Computed values

compound & symmetry & system & method & remark & result & experimental value \\
\hline
monoclinic Cs$_2$H$_2$STe & Pm & - & r2SCAN+D3(BJ) & - & theoretical electronic band gap 3.1 eV & - \\
Ag3CuCl4 & I-42m & +3.6% biaxial strain in the (100) plane & PBEsol & without LO-TO splitting & top zone-centre optical mode 239 cm^-1 & - \\
orthorhombic indium(III) phosphate (InPO$_4$) & Cmmm & - & PBEsol & - & largest normal-mode wavenumber at the simulation cell's Brillouin-zone center 849.4 cm^-1 & - \\
tetragonal ordered HgS$_{0.5}$Se$_{0.5}$ & P$\bar{4}$m2 & - & LDA & - & E$_f$ -0.2 eV per atom & - \\
orthorhombic Sn$_2$Si$_5$C & Cmm2 & - & r2SCAN & - & theoretical electronic band gap 0.0 eV & - \\
rhombohedral potassium sodium lanthanum iodide KNa$_2$LaI$_6$ & R3 & +1.5% isotropic strain within the (0001) plane & HSE06 & - & theoretical lowest direct bandgap 4.588 eV & - \\
ilmenite cadmium metastannate & - & -2.4% isotropic strain within the (10$\bar{1}$0) plane & LDA & - & volume 12 Å³/atom & - \\
CoAuIn & Imma & - & LDA (VWN) & - & density of states N(E) averaged over approximately E$_F$ ± 0.2 eV 0.890 states/eV per atom & - \\
cubic indium tin bismuth antimonide In$_4$Sn$_4$Bi$_3$Sb & P$\bar{4}$3m & - & HSE06 & doubtful: the cell and its end members may not have kept one structure & energy of mixing ΔE$_{mix}$ (reference states: InSnBi and InSnSb, both in space group F$\bar{4}$3m) -0.277 meV per atom & - \\
monoclinic KRbSrCd$_2$S$_4$ & Cm & - & r2SCAN+D3(BJ)-ATM & doubtful: it includes the strain energy of another functional's geometry & E$_f$ -1.4 eV per atom & - \\
rhombohedral sodium thallium bismuth bromide Na$_2$TlBiBr$_6$ & R3 & - & PET-OMat-S (machine-learned potential) & - & elastic constant C$_{44}$ 6.05 GPa; largest normal-mode wavenumber at the simulation cell's Brillouin-zone center 152.4 cm^-1; isotropic Poisson ratio (VRH) 0.341; polycrystalline longitudinal sound velocity 2.220 km s⁻¹; speed of sound (shear waves, polycrystal) 1.090 km s⁻¹; Debye temperature Θ$_D$ from the average sound velocity 110.7 K & - \\
trigonal ordered In$_{0.5}$Ga$_{0.25}$Al$_{0.25}$Sb & P3m1 & - & BEEF-vdW & - & E$_f$ -0.1 eV per atom & - \\
tetragonal ordered AlP$_{0.8}$As$_{0.2}$ & I$\bar{4}$m2 & - & LDA & doubtful & effective mass of electrons 0.34 m_0 & - \\
rhombohedral In$_4$GaAsBi$_4$ & R3m & - & PBEsol & - & density of states N(E) averaged over approximately E$_F$ ± 0.2 eV 0.121 states/eV per atom; modulus of rigidity (Hill average) 15.81 GPa; E$_{Hill}$ 41.84 GPa; elastic constant C$_{11}$ 62.32 GPa; elastic constant C$_{12}$ 29.36 GPa; elastic constant C$_{13}$ 25.66 GPa & - \\
AgHg2InS4 & I-42m & - & r2SCAN & - & a 5.911 angstrom; lattice parameter c 11.59 angstrom; volumetric mass density 6.166 g/cc; mean NN distance 2.513 angstrom; average distance from S to its 4 nearest neighbors 2.544 angstrom & - \\
Mn3Ir & Pm-3n & - & HSE06 & not the ground state & net spin moment 3.4 μB per atom & - \\
Al4CO4 & I-4 & - & r2SCAN & without LO-TO splitting & top zone-centre optical mode 845 cm^-1 & - \\
tetragonal Ba$_2$Sc$_2$Si$_2$O & I4/mmm & - & PBEsol & - & incompressibility 43 GPa & - \\
triclinic Na$_3$InI$_2$Cl$_4$ & P$\bar{1}$ & (001) biaxial strain, ε$_∥$ = +3%, ε$_⊥$ = 0 & r2SCAN & - & strain energy per atom 6.322 meV per atom; avg. in-plane stress (+ = tension) 1.047 GPa & - \\
orthorhombic barium zinc oxide Ba$_3$ZnO$_4$ & Cmmm & - & PBEsol & - & ⟨ε$_∞$⟩ 4.782; long-wavelength index of refraction (isotropic average) 2.187 & - \\
orthorhombic intermetallic TaPt & Pmma & - & SG4 & doubtful: the average over energy may be far from the value at the Fermi level itself, and can even change the other way & density of states N(E) averaged over approximately E$_F$ ± 0.2 eV 0.797 states/eV per atom & - \\
tetragonal cerium iron germanide CeFeGe$_3$ & I4mm & under 7.5 GPa & PET-OMat-S (machine-learned potential) & - & lowest optical-branch frequency at the BZ center (negative for an imaginary mode) 111.7 cm^-1 & - \\
tetragonal intermetallic Y$_3$Co$_2$Ni & P4/mmm & - & HSE06 & - & net spin moment 0.2 μB per atom & - \\
PbZn3S2Se2 & Pm & - & LDA & - & volume 23 Å³/atom & - \\
hafnon (hafnium orthosilicate) & - & - & HSE06 & - & volume 11 Å³/atom & volume 10.73 Å³/atom (diffraction) \\
TaMoN2 & Pmm2 & - & r2SCAN & - & density of states N(E) averaged over approximately E$_F$ ± 0.2 eV 0.372 states/eV per atom; average Fermi velocity 4.588 10⁵ m/s; isotropically averaged Drude plasma energy 4.748 eV; directionally averaged resistivity–mean free path product 11.33 10⁻¹⁶ Ω m² & - \\
orthorhombic intermetallic Sc$_4$PdAu$_3$Ag$_4$ & Imm2 & - & SevenNet-l3i5 (machine-learned potential) & - & speed of sound (shear waves, polycrystal) 1.712 km s⁻¹; Debye temperature Θ$_D$ from the average sound velocity 216.6 K & - \\
rhombohedral cadmium boride CdB & R$\bar{3}$m & - & PBEsol & - & density of states N(E) averaged over approximately E$_F$ ± 0.2 eV 0.272 states/eV per atom; average Fermi velocity 9.277 10⁵ m/s; isotropically averaged Drude plasma energy 8.238 eV; ħω_p,ab 8.508 eV; ħω_p,c 7.670 eV; directionally averaged resistivity–mean free path product 9.056 10⁻¹⁶ Ω m² & - \\
tetragonal In$_2$Al$_2$AsBi$_3$ & P$\bar{4}$m2 & - & PBEsol & - & incompressibility 44 GPa & - \\
monoclinic ordered CaMg$_2$Te$_{1.5}$S$_{1.5}$ & C2/m & - & WC & doubtful: it includes the strain energy of another functional's geometry & energy of mixing ΔE$_{mix}$ (reference states: CaMg$_2$S$_3$ and CaMg$_2$Te$_3$, both in space group P$\bar{3}$m1) 86.45 meV per atom & - \\
MgCd3S4 & R3m & - & HSE06 & - & theoretical electronic band gap 2.4 eV & - \\
rhombohedral Al$_5$N$_2$P$_3$ & R3m & - & PET-OMAD-S (machine-learned potential) & - & lowest optical-branch frequency at the BZ center (negative for an imaginary mode) 68.17 cm^-1 & - \\